* sodium lithium niobium oxide NaLiNb<sub>2</sub>O<sub>6</sub> [R3, #146], +1.5% shear strain between [0001] and [11-20]: PBE average nearest-neighbor distance 1.968 Å, shortest Nb nearest-neighbour distance 1.887 Å, maximum distance from Nb to its first-shell neighbors 2.142 Å
* TiSTe [P-6m2, #187]: TPSS net magnetic moment μ 0.04 μB/atom
* Zn8Se7Te [R3m], +1.5% uniaxial strain along [0001], other dimensions held: PBEsol calculated direct gap E<sub>g</sub>,dir 0.264 eV
* alpha-silicon nitride: HSE06@PBE calculated E<sub>gap</sub> 6.13 eV; vs observed: optical gap = 5.6 eV (powder, diffuse reflectance edge)
* potassium vanadium oxide K<sub>2</sub>V<sub>4</sub>O<sub>9</sub> [C2/m, #12]: PBE+U net magnetic moment μ 0.27 μB/atom
* Ti<sub>3</sub>C<sub>2</sub>Si MAX phase, +1.6% biaxial strain in the (0001) plane, other dimensions held: r2SCAN calculated E<sub>gap</sub> 0.00 eV; vs observed: unstrained Ti3C2Si (P63/mmc): band gap = 0 eV (a metal, no gap)
* ordered Zr<sub>0.25</sub>Ti<sub>0.75</sub>O<sub>2</sub> [P2, #3], -0.8% uniaxial strain along [001]: SCAN m<sub>h</sub>* (harmonic average over directions) 2.200 m₀
* germanium monosulfide (GeS) [R3m, #160], +1.5% biaxial strain in the (0001) plane: r2SCAN (remark: doubtful: it relaxed to a cell whose proportions differ from the given one's by over 8%) V/N 21.1 A^3/atom; vs observed: unstrained GeS (Pnma): volume = 20.54 Å³/atom (diffraction)
* magnesium phosphide (Mg<sub>3</sub>P<sub>2</sub>) [Pn-3m, #224]: optB86b-vdW calculated E<sub>gap</sub> 1.10 eV; vs observed: Mg3P2 (Ia-3): band gap = 1.6 eV (approximate value)
* SnEuNSb [P3m1, #156]: PW91 (remark: doubtful) density of electronic states g(E) within roughly 0.2 eV on either side of the Fermi level 0.417 states/eV per atom, spin polarization near E<sub>F</sub> 16.72 %
* zinc aluminate spinel: PBEsol+U m<sub>h</sub>* (harmonic average over directions) 1.444 m₀
* manganese diboride (MnB<sub>2</sub>) [P6/mmm, #191], -1.6% biaxial strain in the (0001) plane: PBE density of electronic states g(E) within roughly 0.4 eV on either side of the Fermi level 0.264 states/eV per atom, maximum site-projected spin moment 2.186 μ_B; vs observed: unstrained MnB2 (P6/mmm): ordered moment = 2.6 μB (powder, for Mn, neutron diffraction)
* ZnHgSiSe<sub>2</sub>S<sub>2</sub> [P-4, #81], -3% biaxial strain in the (110) plane: PBEsol CBM effective mass 0.17 m₀
* pyrochlore indium germanate, -1.2% uniaxial strain along [111]: MACE-MPA-0 (machine-learned potential) V/N 10.9 A^3/atom; vs observed: unstrained In2Ge2O7 (C2/m): volume = 12.73 Å³/atom (300 K, diffraction)
* B2 RuSc: PW91 V/N 16.5 A^3/atom; vs observed: volume = 16.43 Å³/atom (diffraction)
* TaWS4 [P-6m2], +2% biaxial strain in the (0001) plane: LDA density of electronic states g(E) within roughly 0.2 eV on either side of the Fermi level 0.402 states/eV per atom
* LuAl3C3 [P63/mmc]: PBEsol formation enthalpy -0.38 eV atom⁻¹
* vanadium tungsten oxide VWO<sub>5</sub> [I4mm, #107], at 2.5 GPa: CHGNet 0.3.0 (machine-learned potential) V/N 16.8 A^3/atom
* Mg2TiSiO6 [R3], +3% uniaxial strain along [0001], other dimensions held: r2SCAN (remark: doubtful: it includes the strain energy of another functional's geometry) strain energy per atom 16.98 meV atom⁻¹
* indium gallium aluminum sulfide In<sub>2</sub>GaAlS<sub>6</sub> [Cm, #8]: LDA V/N 20.2 A^3/atom
* Zr<sub>2</sub>HfSiO<sub>8</sub> [C2/m, #12]: HSE06 calculated E<sub>gap</sub> 4.12 eV
* thallium iodide (TlI), freestanding sheet: WC CBM effective mass 0.28 m₀
* PbZrO3 [P4mm], on the lattice of PbTiO3: PBEsol (remark: without LO-TO splitting) ω<sub>max</sub>(Γ) 728 cm^-1
* rock-salt magnesium telluride, +1% uniaxial strain along [111]: HSE06@PBE calculated direct gap E<sub>g</sub>,dir 3.105 eV; vs observed: unstrained MgTe (F-43m): band gap = 3.6 eV